Calculated properties

1. SnNi<sub>15</sub>Fe<sub>4</sub> in P4/mmm: r2SCAN meta-GGA bulk modulus B<sub>0</sub> 203 GPa
2. RhNb<sub>5</sub>Ta<sub>6</sub> in Immm: r2SCAN meta-GGA bulk modulus B<sub>0</sub> 199 GPa
3. Mg<sub>3</sub>Se<sub>2</sub>S in P-3m1: r2SCAN meta-GGA bulk modulus B<sub>0</sub> 70 GPa
4. ZnPSeS<sub>2</sub> in C2/m: r2SCAN+D4 bulk modulus B<sub>0</sub> 32 GPa
5. filled skutterudite Ru<sub>4</sub>CeP<sub>12</sub>: r2SCAN meta-GGA bulk modulus B<sub>0</sub> 174 GPa
6. V<sub>4</sub>MgCu<sub>3</sub>O<sub>14</sub> in P1: r2SCAN+U bulk modulus B<sub>0</sub> 76 GPa
7. Mn7AuN2 in P4/mmm: r2SCAN meta-GGA bulk modulus B<sub>0</sub> 138 GPa
8. cinnabar-type mercury selenide: r2SCAN+rVV10 bulk modulus B<sub>0</sub> 25 GPa; vs measured: HgSe (zinc blende, F-43m): bulk modulus 51.6 GPa (high-pressure elastic constant measurement)
9. ZnSmGe in P6<sub>3</sub>/mmc: r2SCAN meta-GGA bulk modulus B<sub>0</sub> 84 GPa
10. InCuTeS in Cc: r2SCAN meta-GGA bulk modulus B<sub>0</sub> 60 GPa
11. LiPbI3 in R-3: r2SCAN meta-GGA bulk modulus B<sub>0</sub> 18 GPa
12. NaSi<sub>2</sub>N<sub>3</sub> in Cmc2<sub>1</sub>: r2SCAN meta-GGA bulk modulus B<sub>0</sub> 200 GPa
13. La<sub>4</sub>GeTe<sub>3</sub> in Cmmm: r2SCAN meta-GGA bulk modulus B<sub>0</sub> 56 GPa
14. NbVC in P3m1: r2SCAN meta-GGA bulk modulus B<sub>0</sub> 228 GPa
15. TlZr<sub>3</sub>C in Cmcm: r2SCAN meta-GGA bulk modulus B<sub>0</sub> 130 GPa
16. monoclinic AlGaO<sub>3</sub> in C2/m: r2SCAN+rVV10 bulk modulus B<sub>0</sub> 197 GPa
17. chalcopyrite AgGaSe2 in I-42d: r2SCAN meta-GGA bulk modulus B<sub>0</sub> 57 GPa; vs measured: bulk modulus 54.8 GPa (chalcopyrite)
18. Nb<sub>2</sub>AuSe<sub>6</sub> in C2/m: r2SCAN+rVV10 bulk modulus B<sub>0</sub> 39 GPa
19. Dy2Fe17C3 in R-3m: r2SCAN meta-GGA bulk modulus B<sub>0</sub> 154 GPa
20. tetragonal Ag1 Mn31 N32 in I4/mmm, no. 139: r2SCAN meta-GGA bulk modulus B<sub>0</sub> 212 GPa
21. L21 AlMnCo<sub>2</sub>: r2SCAN meta-GGA bulk modulus B<sub>0</sub> 197 GPa
22. AuGa<sub>3</sub>N<sub>20</sub>O<sub>56</sub> in C2: r2SCAN+rVV10 bulk modulus B<sub>0</sub> 18 GPa
23. Rh<sub>48</sub>W<sub>15</sub>Nb in Fmm2: r2SCAN meta-GGA bulk modulus B<sub>0</sub> 310 GPa
24. ErRhP in I41md: r2SCAN meta-GGA bulk modulus B<sub>0</sub> 148 GPa